## beta-zirconium monosilicide (Cmcm, no. 63)
SOGGA results
average volume per atom: 17 Å3/atom
lab value: volume 17.49 Å³/atom (diffraction)

## CsCl-type CoSi (Pm-3m)
DFT (LDA) results
remark: without LO-TO splitting
highest-frequency Γ mode without LO–TO splitting: 286 cm^-1
lab value: CoSi (B20 cubic, P213): highest zone-centre phonon 423.4 cm⁻¹ (single crystal, 40 K, inelastic neutron scattering)

## InB3SbAs3 (Pm, no. 6)
DFT (r2SCAN) results
ρ: 5.686 g/cm3
mean NN distance: 2.167 Å
cell parameter a: 6.155 Å
lattice constant b: 3.626 Å
lattice constant c: 6.460 Å
lattice parameter β (conventional cell): 90.30 deg

## VNb2CN2 (Amm2, no. 38)
AM05 results
average volume per atom: 10 Å3/atom

## magnesium yttrium zinc germanide (MgYZnGe2) (P3m1, no. 156)
hybrid DFT (HSE06) results
bulk modulus B: 66 GPa

## monoclinic AgCNS, +1.5% shear, axes [010] and [100]
DFT (PBEsol) results
strain energy: 0.210 meV/atom
tangential stress: 0.259 GPa

## LiIn2SbTe2 (I-4m2, no. 119), biaxially strained by +0.75% in the (110) plane
PBEsol+D3(BJ) results
strain energy: 0.278 meV/atom
⟨σ∥⟩ (tension positive): 0.279 GPa

## CaLuGaSi (Amm2)
vdW-DF results
electronic DOS in a window of about ±0.2 eV centered on the Fermi energy: 0.701 states/eV per atom

## GdIrSi3 (I4mm)
hybrid DFT (HSE06) results
remark: without LO-TO splitting
highest-frequency Γ mode without LO–TO splitting: 425 cm^-1

## CoPtCu intermetallic (P4/nmm, no. 129)
EAM (force field) results
bulk modulus B: 174 GPa

## zirconium nickel boride (ZrNi2B2) (I4/mmm, no. 139)
DFT (LDA) results
computed band gap: 0.0 eV

## CaZnPH (R-3m, no. 166)
DFT (r2SCAN) results
lowest zone-centre optic mode frequency (negative when imaginary): 94.37 cm^-1

## ZnTaPt2 intermetallic (Pmm2, no. 25)
PET-OMAD-S (machine-learned potential) results
remark: without LO-TO splitting
highest-frequency Γ mode without LO–TO splitting: 192 cm^-1

## calcium iron oxide (Ca3Fe2O5) (Immm, no. 71)
LDA+SOC results
computed band gap: 0.0 eV

## molybdenum digermanide (Fddd, no. 70), in the TiGe2 lattice
MS2 results
electronic DOS in a window of about ±0.2 eV centered on the Fermi energy: 0.280 states/eV per atom

## silver lead bromide (Ag2PbBr4) (C2/m, no. 12), biaxially strained by +1.5% in the (010) plane
MACE-MPA-0 (machine-learned potential) results
remark: without LO-TO splitting
highest-frequency Γ mode without LO–TO splitting: 151 cm^-1